{"formula": "BaPdAg", "sg": "#187", "xc": "HSE06", "density of states N(E) averaged over approximately EF ± 0.4 eV [states/eV per atom]": 0.303}
{"formula": "MgSc2Hf", "sg": "#166", "case": "neutral magnesium vacancy (V_{Mg}), 36-atom cell", "xc": "HSE06", "density of states N(E) averaged over approximately EF ± 0.4 eV [states/eV per atom]": 0.943}
{"formula": "Ti2V11", "sg": "#166", "xc": "HSE06", "density of states N(E) averaged over approximately EF ± 0.4 eV [states/eV per atom]": 0.842}
{"formula": "YScPt2", "sg": "#11", "case": "palladium-on-platinum substitution (Pd_{Pt}) (10-fold site), 1 in 16", "xc": "HSE06", "density of states N(E) averaged over approximately EF ± 0.4 eV [states/eV per atom]": 0.434}
{"formula": "L12 Fe3Ge", "xc": "r2SCAN-L", "density of states N(E) averaged over approximately EF ± 0.4 eV [states/eV per atom]": 0.687, "spin polarisation near the Fermi level [%]": -23.04, "largest single-site spin moment (m_max) [μB]": 2.382, "experimental value": "ordered moment = 2.2 μB (for Fe, by magnetisation measurements)"}
{"formula": "HfZrTi2Si8", "sg": "#25", "case": "scandium-on-zirconium substitution (Sc_{Zr}), 1 in 4", "xc": "r2SCAN", "density of states N(E) averaged over approximately EF ± 0.4 eV [states/eV per atom]": 0.233}
{"formula": "Fe7Ni", "sg": "I4/mmm", "case": "Au substituting for Fe (site 2 of 3), 1 in 28", "xc": "r2SCAN", "density of states N(E) averaged over approximately EF ± 0.4 eV [states/eV per atom]": 0.618, "spin polarisation near the Fermi level [%]": -57.06, "total spin moment ms of the cell [μB]": 78.34, "largest single-site spin moment (m_max) [μB]": 2.995}
{"formula": "Fe11Si5", "sg": "#221", "xc": "SCAN+rVV10", "density of states N(E) averaged over approximately EF ± 0.4 eV [states/eV per atom]": 0.667, "spin polarisation near the Fermi level [%]": 40.88, "largest single-site spin moment (m_max) [μB]": 2.869}
{"formula": "Ag2AsS3", "sg": "#8", "xc": "PBEsol", "density of states N(E) averaged over approximately EF ± 0.4 eV [states/eV per atom]": 0.394}
{"formula": "Pd2AgCu5", "sg": "I4/mmm", "xc": "r2SCAN", "density of states N(E) averaged over approximately EF ± 0.4 eV [states/eV per atom]": 0.316}
{"formula": "LaZnAsN", "sg": "#186", "case": "neutral nitrogen vacancy (V_{N}), 32-atom cell", "xc": "PBEsol", "density of states N(E) averaged over approximately EF ± 0.4 eV [states/eV per atom]": 0.622}
{"formula": "Ir2MgAl", "sg": "#123", "xc": "r2SCAN", "density of states N(E) averaged over approximately EF ± 0.4 eV [states/eV per atom]": 0.328, "Hill-averaged shear modulus GH [GPa]": 121.0, "VRH-averaged elastic modulus E [GPa]": 303.5, "elastic modulus C11 [GPa]": 373.9, "elastic modulus C12 [GPa]": 110.2, "elastic modulus C13 [GPa]": 133.4}
{"formula": "cubic Laves phase NbCr2", "xc": "r2SCAN", "density of states N(E) averaged over approximately EF ± 0.4 eV [states/eV per atom]": 1.025}
{"formula": "Rb2NaRuF6", "sg": "#225", "case": "neutral copper interstitial (Cu_{i}), 30-atom cell", "xc": "r2SCAN", "remark": "doubtful: the cell isn't fully relaxed", "density of states N(E) averaged over approximately EF ± 0.4 eV [states/eV per atom]": 0.181, "spin polarisation near the Fermi level [%]": -87.37, "total spin moment ms of the cell [μB]": 2, "largest single-site spin moment (m_max) [μB]": 0.585}
{"formula": "Nb3Au2", "sg": "I4/mmm", "case": "Ga substituting for Au, 1 in 10", "xc": "r2SCAN+SOC", "density of states N(E) averaged over approximately EF ± 0.4 eV [states/eV per atom]": 0.581}
{"formula": "ordered Hf2.5Zr0.5Cu5", "sg": "#107", "xc": "BLYP", "density of states N(E) averaged over approximately EF ± 0.4 eV [states/eV per atom]": 0.586}